Computed values

Within MACE-MPA-0 (machine-learned potential), CdZn3O4 (space group P-4m2) (remark: without LO-TO splitting) is found to have a highest phonon wavenumber at q = 0 (without LO–TO splitting) of 510 1/cm.
GaAl3SbAs3 (space group R3m) was studied in PET-OMAD-S (machine-learned potential) (remark: without LO-TO splitting), where its highest phonon wavenumber at q = 0 (without LO–TO splitting) equals 357 1/cm.
MgNi2Al (space group P4/mmm) (+0.75% uniaxial strain along [110]) was studied in AM05 (remark: without LO-TO splitting), where its highest phonon wavenumber at q = 0 (without LO–TO splitting) equals 331 1/cm.
Ba4CaTe5 (space group I4/mmm) ((110)-plane biaxial strain: +0.8%) was studied in PET-OMat-S (machine-learned potential) (remark: without LO-TO splitting), where its highest phonon wavenumber at q = 0 (without LO–TO splitting) equals 152 1/cm.
NbZrAg (space group I4mm) was studied in DFT (PBEsol) (remark: without LO-TO splitting), where its highest phonon wavenumber at q = 0 (without LO–TO splitting) equals 198 1/cm.
Within DFT (PBEsol), Zr4RhCu (space group Cmmm) (fixed Ti4RhCu cell) (remark: without LO-TO splitting) is found to have a highest phonon wavenumber at q = 0 (without LO–TO splitting) of 318 1/cm.
Within PBEsol0, rhombohedral Al4C3 (space group R-3m) (+3.6% shear strain between [0001] and [11-20]) (remark: without LO-TO splitting) is found to have a highest phonon wavenumber at q = 0 (without LO–TO splitting) of 900 1/cm. As measured, unstrained Al4C3 (R-3m) has a highest zone-centre phonon of 864.4 cm⁻¹ (powder, Raman).
laitakarite (Bi4Se3) (space group R-3m) (-4.5% uniaxial strain along [1-100], other dimensions held) was studied in GFN1-xTB (tight binding) (remark: without LO-TO splitting), where its highest phonon wavenumber at q = 0 (without LO–TO splitting) equals 200 1/cm.